Crystal, Space group, System, Functional, Remark, Result, experimental value
Rb2SeCl4IBr, I4mm, -, r²SCAN+D4, doubtful: it includes the strain energy of another functional's geometry, formation energy -1.27 eV per atom, -
AgZn2, P-3m1, -, DFT-HSE06, -, lowest optical phonon at the zone centre (negative if imaginary) 71.78 cm⁻¹, -
TiMoS3Se, P3m1, -, DFT (LDA), doubtful: it includes the strain energy of another functional's geometry, formation energy -1.10 eV per atom, -
Mg2Ge2PBiAs2, C2, -, DFT-r2SCAN, -, mean distance from As to its 4 nearest neighbours 2.550 Å; mean distance from Bi to its 4 nearest neighbours 2.783 Å, -
Ge3S2Se3Te, P3m1, -, DFT (LDA), -, formation energy -0.20 eV per atom, -
ScIr2Pb, Fm-3m, -, DFT-PBEsol, doubtful: the cell is unstable against strain in DFT, elastic constant C11 -38.64 GPa; elastic constant C12 283.8 GPa; elastic constant C44 76.22 GPa, -
indium(II) sulfide (InS), Pnnm, -0.5% (001) biaxial strain, DFT-r2SCAN, without LO-TO splitting, highest zone-center phonon frequency 341 cm⁻¹, "unstrained InS (Pnnm): highest zone-centre phonon = 317.6 cm⁻¹ (single crystal, 300 K, Raman scattering)"
NaInZrF6, P312, -, HISS, -, volume 19.3 Å³ per atom, -
GaAlNAs, P3m1, -, r²SCAN+D3(BJ)-ATM, -, volume 16.4 Å³ per atom, -
Ca2MgTe2S, Immm, -, r²SCAN+D4, -, calculated band gap 2.40 eV, -
Ta2BP, P63/mmc, -, PET-OMAD-S (machine-learned potential), -, shear modulus (Hill average) 138.9 GPa; Young's modulus (Hill average) 343.1 GPa; elastic constant C11 341.1 GPa; elastic constant C12 122.3 GPa; elastic constant C13 156.5 GPa; elastic constant C33 405.8 GPa, -
gadolinium nickel borocarbide (GdNi2B2C), I4/mmm, -, PBEsol+U, -, volume 10.7 Å³ per atom, -
IrPt, Pm-3m, -, MACE-MPA-0 (machine-learned potential), without LO-TO splitting, highest zone-center phonon frequency 140 cm⁻¹, -
NbVCo10, C2/m, -, MACE-MPA-0 (machine-learned potential), -, formation energy -0.04 eV per atom, -
NaMg4PAs2, P4/mmm, -, optPBE-vdW, doubtful, hole mass (harmonic mean over directions) 0.493 m_e, -
LiAgCu, Imm2, -, DFT-PBEsol, -, bulk modulus 80 GPa, -
SrLaPS, R3m, -, DFT-PBEsol, -, volume 27.0 Å³ per atom, -
Sc2IrCu, Fm-3m, -, DFT-r2SCAN, -, density of states within about 0.2 eV of the Fermi level 0.548 states/eV per atom; mean Fermi velocity 5.178 10⁵ m/s; shear modulus (Hill average) 49.52 GPa; Young's modulus (Hill average) 132.4 GPa; elastic constant C11 181.8 GPa; elastic constant C12 112.5 GPa, -
GeO2, Ima2, +2% uniaxial strain along [100], DFT-PBEsol, -, static dielectric constant 4.5, "unstrained GeO2 (phase not stated): static permittivity = 7.44 (in the basal plane, 298 K, infrared)"
Tl2BaCd2O4, C2/m, -, MS1, -, formation energy -1.16 eV per atom, -
Si10GeC, Cm, -, DFT-r2SCAN, -, formation energy 0.14 eV per atom, -
Mg3ZnSeTe3, Cm, -0.75% (100) biaxial strain, DFT-PBEsol, -, volume 29.9 Å³ per atom, -
HfZrCN, R3m, -, DFT-PBEsol, -, resistivity at 300 K 11.0 μΩ cm, -
WMo2, Fd-3m, on the lattice of WCr2, DFT-r2SCAN, -, mean distance to the nearest neighbour 2.529 Å; mean distance from the Mo site to its 6 nearest neighbours 2.391 Å, -
LaCoC2, Amm2, -, DFT-PBEsol, -, formation energy -0.32 eV per atom, -
CaPdCoP2, F222, -, PET-OMat-S (machine-learned potential), -, volume 15.6 Å³ per atom, -
CdHg3Se3Te, Cm, -, DFT-HSE06, -, volume 30.8 Å³ per atom, -
B19 TiPd, Pmma, -1.2% (100) biaxial strain, PET-MAD-S 1.6 (machine-learned potential), -, lowest optical phonon at the zone centre (negative if imaginary) 93.96 cm⁻¹, -
AuZn4, I4/mmm, -, HISS, doubtful: this method may have relaxed the cell to another structure than the given one, density of states within about 0.2 eV of the Fermi level 0.212 states/eV per atom, -
η-AuSn4, Ccce, +1.6% biaxial strain in the (001) plane, optB88-vdW, -, volume 27.5 Å³ per atom, unstrained AuSn4 (Aea2): volume = 24.84 Å³/atom (diffraction)
pyrochlore Lu2V2O7, -, -1.2% [110] uniaxial strain, DFT-PBEsol, -, calculated band gap 0.00 eV, -
YHfZn4, P4/mmm, -, PET-OMAD-S (machine-learned potential), -, formation energy -0.20 eV per atom, -